trigonal InGaAl4N6 in P3m1, C substitutional on N (site 4 of 6), 1 out of 18 by LDA (remark: doubtful) -> M_tot per cell 0.119 μ_B, largest atomic spin magnetic moment 0.057 μ_B
monoclinic Ti4N4SO in Cm by r2SCAN (remark: doubtful: it includes the strain energy of another functional's geometry) -> ΔE_mix vs. Cmc21 Ti2N2O and Cmc21 Ti2N2S 1.452 meV/atom
wolframite-type InVO4 in P2/c by PBE -> volume per atom 11.3 Å3/atom [expt.: InVO4 (Cmcm): volume 13.53 Å³/atom (diffraction)]
Au2ClBr in I41md, under -2.4% of biaxial strain in the (001) plane by PBE -> calculated width of the largest electronic gap close to EF 2.048 eV, calculated energy gap between occupied and unoccupied states 2.048 eV
rhombohedral RbLaO2 in R-3m by CHGNet 0.3.0 (machine-learned potential) -> volume per atom 20.3 Å3/atom [expt.: volume 19.82 Å³/atom (diffraction)]
α-GeSe, 2D form, number of layers: 3 by LDA -> calculated Eg 0.85 eV [expt.: GeSe (Pnma): band gap 1.26 eV (nanostructure, 4 layers, diffuse reflectance)]
SiGe2N4 in P21/m by r2SCAN -> volume per atom 11.7 Å3/atom
La4Se3O4 in Amm2, neutral Se vacancy (5-fold site), 33-atom cell, from the pure elements by LDA (remark: doubtful: it includes the strain energy of another functional's geometry) -> E_form 1.00 eV
monoclinic HfTiS6 in Pm, 2D form, layer number N = 1 by LDA -> calculated direct band gap 0.496 eV
MnAlO3 in P-1, neutral Al vacancy, 30-atom cell by PBE+U -> M_tot per cell 1 μ_B, largest atomic spin magnetic moment 3.725 μ_B
orthorhombic Sc3InN4 in Cmmm, C substitutional on N (next to 1 In and 5 Sc), doped with 6.25% carbon by HSEsol (remark: doubtful) -> M_tot per cell 0.248 μ_B, largest atomic spin magnetic moment 0.062 μ_B
monoclinic NbWS2Se2 in Cm by r2SCAN+rVV10 (remark: doubtful: it includes the strain energy of another functional's geometry) -> ΔEf -0.91 eV atom⁻¹
In5AlSb6 in P1, Cd substituting for In (site 1 of 5), 1 in 10 by vdW-DF2 (remark: doubtful: it includes the strain energy of another functional's geometry) -> substitution energy E_sub 0.37 eV
trigonal Ba2SrZrTi2O9 in P-3m1 by PBEsol -> ΔEf -3.31 eV atom⁻¹
GaN, (10-10) slab, slab thickness = 5.6 Å by LDA -> ionization potential (IP) 6.06 eV [expt.: GaN (P63mc): ionisation energy 7.5 eV (p-type; sum of electron affinity and band gap)]
hexagonal MoSSe in P63mc, 2D form, layer number N = 1 by LDA (remark: doubtful) -> electron affinity χ 3.65 eV